First-principles data

Within revPBE, YRh2 (space group Fd-3m) is found to have a lattice constant a of 7.587 Å. As measured, it has a = 7.459 Å (C15 Cu2Mg type).
Within r²SCANh, Magnéli phase tetratitanium heptoxide is found to have a lattice constant a of 5.608 Å, a lattice constant b of 6.909 Å, a lattice constant c of 7.114 Å, a cell angle α of 64.04 degrees, a cell angle β of 70.89 degrees and a cell angle γ of 74.75 degrees. Experiment gives Ti4O7 (P-1) a = 5.593 Å (X-ray diffraction, on the paper's own axes).
orthorhombic YFeO3 (space group Pnma) was studied in vdW-DF2, where its lattice constant a equals 5.750 Å, its lattice constant b equals 7.776 Å and its lattice constant c equals 5.381 Å. Measurements on YFeO3 (Pnma) find a = 5.588, b = 7.595, c = 5.274 Å (diffraction, on the paper's own axes).
Within BLYP, orthorhombic strontium hafnate (space group Pnma) is found to have a lattice constant a of 5.900 Å, a lattice constant b of 8.295 Å and a lattice constant c of 5.852 Å. Measurements on it find a = 4.069 Å (perovskite, pseudocubic cell, on the paper's own axes).
Within vdW-DF2, tetragonal Au2Zr (space group I4/mmm) is found to have a lattice constant a of 3.715 Å and a lattice constant c of 9.109 Å. In the lab, Au2Zr (I4/mmm) shows a = 3.544, c = 8.732 Å (MoSi2 type).
monoclinic Rb4GeP4S12 (space group C2/c) was studied in HSE06+D3, where its lattice constant a equals 11.981 Å, its lattice constant b equals 7.879 Å, its lattice constant c equals 23.258 Å and its cell angle β equals 100.00 degrees.
Within SCAN, vanadium aluminum carbide MAX phase (space group P63/mmc) is found to have a lattice constant a of 2.882 Å and a lattice constant c of 13.050 Å. In the lab, it shows a = 2.918 Å (powder, X-ray diffraction).
Within rVV10, tetragonal holmium orthovanadate (space group I41/amd) is found to have a lattice constant a of 7.161 Å and a lattice constant c of 6.335 Å. Experiment gives it a = 7.121, c = 6.293 Å (diffraction).
Within PBE+D3, fluorite CdF2 (space group Fm-3m) is found to have a lattice constant a of 5.445 Å. When it is measured, a = 5.39 Å (cF12).
tetragonal indium (space group I4/mmm) was studied in AM05, where its lattice constant a equals 3.191 Å and its lattice constant c equals 5.025 Å. When In (I4/mmm) is measured, a = 3.252, c = 4.946 Å (tetragonal, 299 K).
Rh2VSn (space group I4/mmm) was studied in vdW-DF3-opt2, where its lattice constant a equals 4.045 Å and its lattice constant c equals 7.365 Å. In experiments on it, a = 4.062, c = 7.291 Å (tetragonally distorted Heusler).
antifluorite rubidium oxide was studied in vdW-DF2, where its lattice constant a equals 6.948 Å. In the lab, it shows a = 6.76 Å (anti-fluorite, 298 K).
Within r2SCAN, ilmenite-type magnesium titanate is found to have a lattice constant a of 5.049 Å and a lattice constant c of 13.859 Å. Experimentally, MgTiO3 (R-3) has a = 5.054, c = 13.898 Å (geikielite, ilmenite type, 299 K, X-ray diffraction).
orthorhombic samarium aluminate was studied in r2SCAN, where its lattice constant a equals 5.289 Å, its lattice constant b equals 7.470 Å and its lattice constant c equals 5.286 Å. In the lab, it shows a = 5.29, b = 7.474, c = 5.291 Å (diffraction, on the paper's own axes).
Within PBEsol, B2 AuTm is found to have a lattice constant a of 3.496 Å. When it is measured, a = 3.52 Å (diffraction).
Within HSE06+D3, YbCl2 (space group Pbca) is found to have a lattice constant a of 6.619 Å, a lattice constant b of 12.921 Å and a lattice constant c of 6.904 Å. Measurements on it find a = 6.7, b = 13.18, c = 6.96 Å (diffraction, on the paper's own axes).